First-principles data

Li3InBr6 (lithium indium bromide) (C2/c, no. 15); r2SCAN+rVV10; average volume per atom 24.6 Å³/atom
Nb3Ru5B2 (niobium ruthenium boride) (P4/mbm, no. 127), (110) facet; DFT (r2SCAN); surface formation energy 3.04 J/m²
CaCd2F6 (calcium cadmium fluoride) (Immm, no. 71); hybrid DFT (HSE06); computed lowest direct bandgap 6.27 eV
Co9S8 (Fm-3m); DFT (r2SCAN) (remark: the magnetic order is undecided); max. atomic moment 0.23 μ_B; net magnetization 0.00 T; absolute DOS spin polarization at E_F 0.0 %; lowest energy among non-FM spin configurations, referenced to FM 0.0 meV per magnetic atom
Ni2ZrTe2 (I-42d); DFT (PBE); computed energy gap 0.28 eV
Cs2KOsO6 (cesium potassium osmium oxide) (P-421m, no. 113); DFT (r2SCAN) (remark: the magnetic order is undecided); total magnetic moment per atom 0.10 μB/atom
Mn3FeO4F4 (C2, no. 5); r2SCAN+U; total magnetic moment per atom 0.58 μB/atom
MnPtSi (manganese platinum silicide) (Pnma, no. 62), double counting: fixed, kelvin: 600; PBEsol+DMFT at 600 K with a fixed double counting; DMFT magnetic-ion character of the band-edge states (lesser of the two edge values, 0 if there is no gap or a broad band defines it) 0.0 %; DMFT average long-lived local moment per Mn atom 3.3 μ_B
Y2MgSeS3 (Cmcm); DFT (r2SCAN); formation energy from the elements -2.06 eV/atom
K2AuAsS4 (P21/m); r2SCAN+rVV10; formation energy from the elements -0.75 eV/atom
intermetallic Ce2Mn2Cu6Al9 (R-3m, no. 166); DFT (r2SCAN); formation energy from the elements -0.34 eV/atom
Li2BeF4 (R-3); hybrid DFT (HSE06); computed lowest direct bandgap 10.06 eV
intermetallic MnCo2Ga2 (P-3m1, no. 164); DFT (r2SCAN); average volume per atom 13.8 Å³/atom
MnFeAs (manganese iron arsenide) (P-62m, no. 189), transition: Curie; PBE disordered spins, mean field; mean-field estimate of the Curie point from a disordered-spin calculation 963 K
dicesium selenide (Fdd2, no. 43); r2SCAN+rVV10; average volume per atom 46.0 Å³/atom
intermetallic La8Y4Pd2In3 (I4/mmm, no. 139); DFT (r2SCAN); max. atomic moment 0.17 μ_B; net magnetization 0.09 T; absolute DOS spin polarization at E_F 21 %; lowest energy among non-FM spin configurations, referenced to FM 5.4 meV per magnetic atom
BaAg2SnTe4 (barium silver tin telluride) (I222, no. 23); DFT (r2SCAN); total magnetic moment per atom 0.00 μB/atom
TaZn5Ga3 (Cmcm); DFT (r2SCAN); volumetric mass density 8.86 g/cc; signed distance to the hull of all other phases (positive above) 78 meV atom⁻¹; cohesive energy E_c 2.69 eV/atom; electronic density of states at the Fermi level N(E_F) 0.32 per eV per atom
U2PS (R-3m, no. 166); DFT (r2SCAN); formation energy from the elements -1.58 eV/atom
scandium orthoniobate (I41md, no. 109); DFT (r2SCAN); total magnetic moment per atom 0.00 μB/atom
Al2SiO5 (P-1); hybrid DFT (HSE06); computed energy gap 6.82 eV; vs experiment: Al2SiO5 (Pnma): band gap 9.1 eV (single crystal, XPS valence edge plus core-level electron energy loss onset)
Hg2MoSe2 (mercury molybdenum selenide) (P3m1, no. 156); DFT (r2SCAN); r2SCAN electronic dielectric constant 23.29
intermetallic HfCu (Pm-3m, no. 221); DFT (PBE); volumetric mass density 11.77 g/cc; cohesive energy E_c 5.06 eV/atom; electronic density of states at the Fermi level N(E_F) 1.11 per eV per atom
CsNb2O4F3 (Fmm2); r2SCAN+rVV10; formation energy from the elements -2.96 eV/atom
bracewellite (chromium(III) oxyhydroxide); DFT (r2SCAN); formation energy from the elements -1.93 eV/atom; vs experiment: Cr2O3(H2O) (phase not stated): formation enthalpy -358 kcal/mol (298 K)
BaCuZnAs2 (barium copper zinc arsenide) (I-4m2, no. 119); DFT (r2SCAN); total magnetic moment per atom 0.00 μB/atom
aurous chloride (P21/m, no. 11); r2SCAN+D4; total magnetic moment per atom 0.00 μB/atom
willemite-II Si3N4 (I-43d); DFT (r2SCAN); formation energy from the elements -1.18 eV/atom; vs experiment: Si3N4 (β, P63): formation enthalpy -827.8 kJ/mol
Na4Cr5O10 (sodium chromium oxide) (C2/m, no. 12); DFT (r2SCAN); total magnetic moment per atom 0.00 μB/atom
Ca3AuRuO6 (calcium gold ruthenium oxide) (R-3c, no. 167); DFT (r2SCAN); total magnetic moment per atom 0.00 μB/atom
LiSc3Mg3Ga2 (P-62m); DFT (PBE); total magnetic moment per atom 0.00 μB/atom
Li2PbO2 (lithium lead oxide) (Pmn21, no. 31); DFT (r2SCAN); average volume per atom 14.0 Å³/atom